| crystal | symmetry | system | experimental value | theory | remark | result |
|---|---|---|---|---|---|---|
| L10 NiFe | P4/mmm | - | NiFe (alloy, Fm-3m): ordered moment 2.6 μB (for Fe, neutron diffuse scattering) | r2SCAN meta-GGA | not the ground state | density of electronic states g(E) within roughly 0.4 eV on either side of the Fermi level 0.820 states/eV per atom; spin polarization ratio near the Fermi energy 0.58 %; maximum atom-resolved spin moment 2.945 μB |
| monoclinic intermetallic Au8AgIn2 | C2/m | - | - | DFT (PBEsol) | - | D_calc 16.31 g cm⁻³; mean NN distance 2.850 Å; unit-cell parameter a 15.07 Å; unit-cell edge length b 4.086 Å; cell parameter along the c axis 6.640 Å; conventional-cell β 107.7 deg |
| tetragonal intermetallic AgPtAu6 | I4/mmm | in the unit cell of MgPtAu6 | - | r2SCAN meta-GGA | - | density of electronic states g(E) within roughly 0.2 eV on either side of the Fermi level 0.333 states/eV per atom; G_VRH 23.19 GPa; Hill-averaged Young's modulus 66.48 GPa; elastic stiffness coefficient c11 186.4 GPa; elastic stiffness coefficient c12 164.7 GPa; elastic stiffness coefficient c13 153.0 GPa |
| trigonal Hf2Ni3Si4 (hafnium nickel silicide) | P-3m1 | - | - | OFR2 | - | E_form -0.4 eV atom⁻¹ |
| orthorhombic intermetallic PdNi2AgIn2 | Cmmm | - | - | vdW-DF-C09 | doubtful: it includes the strain energy of another functional's geometry | E_form 0.0 eV atom⁻¹ |
| D019 Fe3Ga | - | [0001] axis strained uniaxially by -2% | - | TASK | - | net spin moment 1.9 μB/atom |
| TaW7 | I4/mmm | - | - | HSE06 hybrid DFT | - | lowest q = 0 optical phonon frequency ν_opt (minus sign if imaginary) 132.8 cm⁻¹ |
| U3O8 | Cmcm | - | - | r2SCAN meta-GGA | - | maximum atom-resolved spin moment 0.877 μB; E − E(Cmmm) -5.65 meV per atom |
| monoclinic C3H6S | P2_1/c | - | - | HISS | - | calculated minimum direct band gap 3.544 eV |
| orthorhombic Zr3TiSe4 (zirconium titanium selenide) | Fdd2 | (100) in-plane biaxial strain of -2.4% | - | SCAN+rVV10 | - | density of electronic states g(E) within roughly 0.4 eV on either side of the Fermi level 0.469 states/eV per atom |
| C2H8FN4O4P | Cc | -1.5% uniaxial strain along [001] | unstrained C2H8FN4O4P (Cc): volume 9.40 Å³/atom (120 K, diffraction) | r²SCAN+rVV10 | - | cell volume per atom 9 Å^3/atom |
| Au4Ag2Cd3 | C2/m | - | - | PET-OMAD-S (machine-learned potential) | - | bulk modulus K 110 GPa |
| cubic lead(II) oxide | Pm-3m | - | PbO (phase not stated): density 9.53 g/cm³ | r2SCAN meta-GGA | - | D_calc 11.51 g cm⁻³; mean NN distance 2.755 Å; unit-cell parameter a 3.181 Å; average distance from the Pb site to its 8 nearest neighbors 2.755 Å |
| Rh8Li3ZnGe4 | I4/mmm | - | - | MACE-MPA-0 (machine-learned potential) | - | bulk modulus K 137 GPa |
| hexagonal intermetallic VNbCo6 | P-6m2 | - | - | r2SCAN meta-GGA | - | cell volume per atom 11 Å^3/atom |
| cubic Zr4N (zirconium nitride) | Pm-3m | - | - | DFT (PBEsol) | without LO-TO splitting | highest Γ-point phonon frequency 494 cm⁻¹ |